Simulation summary

Q: What does PBEsol+D3 give for Ca2AgCuP2 (#187)?
A: The DOS near E_F (about ±0.2 eV) is 0.152 states/eV per atom.

Q: What does GW (G0W0 from r2SCAN) give for B4N3P (#8) (-0.5% biaxial strain in the (001) plane)?
A: The theoretical minimum direct band gap is 2.171 eV.

Q: What does r²SCAN give for CoPdSi (F-43m)?
A: The heat of formation is -0.32 eV per atom.

Task: estimate the r²SCAN result for Zr2CuH2 (I4/mmm) (on the lattice of Zr2PdH2).
Answer: (ρλ)_c 12.98 10⁻¹⁶ Ω m²

Q: What does AM05 give for VMnRu2 (P4/mmm) (remark: doubtful: it includes the strain energy of another functional's geometry)?
A: The heat of formation is -0.10 eV per atom.

Q: What does HSE give for La3YSe6 (P3m1) (remark: without LO-TO splitting)?
A: The highest phonon wavenumber at q = 0 (without LO–TO splitting) is 198 cm⁻¹.

Q: What does r2SCAN+rVV10 give for PbZnTe2 (#8)?
A: The volume is 34.2 A^3/atom.

Task: estimate the LDA result for BaSr (#65) (remark: without LO-TO splitting).
Answer: highest phonon wavenumber at q = 0 (without LO–TO splitting) 95 cm⁻¹

Task: estimate the GGA-PBEsol result for BaSe2S (#113) (remark: doubtful).
Answer: static relative permittivity 14.4

Q: What does PET-OMat-S (machine-learned potential) give for Cd3SSeTe (#44)?
A: The bulk elastic modulus is 43 GPa.

Task: estimate the GGA-PBEsol result for Nb6Ga2C (#123).
Answer: lowest optical phonon frequency at Γ (imaginary shown as negative) 131.2 cm⁻¹

Q: What does GGA-PBEsol give for Bi2InTeSe3Cl (#8) (remark: doubtful)?
A: The direction-averaged optical dielectric constant is 13.93 and the directionally averaged long-wavelength refractive index is 3.732.

Task: estimate the GGA-PBEsol result for Rb4AgH5 (#166).
Answer: CBM effective mass 0.40 m0

Q: What does LDA give for CdZnTe2 (Pmm2) (-1% biaxial strain in the (001) plane)?
A: The strain energy per atom is 1.118 meV/atom and the mean in-plane stress σ_∥ (positive = tensile) is -0.588 GPa.

Task: estimate the HSE result for orthorhombic BaSi2 (Pnma) (+0.8% biaxial strain in the (010) plane).
Answer: theoretical minimum direct band gap 1.518 eV
In experiments on BaSi2 (Pnma), the smallest direct gap is 1.39 eV (film, 500 nm, 295 K, direct absorption edge from photocurrent spectrum).

Q: What does LDA give for MgCd2HgSe4 (#38)?
A: The heat of formation is -0.60 eV per atom.